Crystal  Space group  System  Functional  Remark  top zone-centre optical mode [1/cm]  lab value
HfN  P6<sub>3</sub>/mmc  -  PBEsol  without LO-TO splitting  668  -
Ga<sub>2</sub>TeSe  P-6m2  -1.6% uniaxial strain along [1-100]  PBE+D3(BJ)  without LO-TO splitting  294  -
wurtzite SiGe  -  -  GFN1-xTB (tight binding)  without LO-TO splitting  333  Si0.5Ge0.5 (diamond-type random alloy, Fd-3m): highest zone-centre phonon 490 cm⁻¹ (film, 300 K, Raman scattering)
BiInSe2Te  R3m  -  SevenNet-l3i5+D3(BJ) (machine-learned potential)  without LO-TO splitting  170  -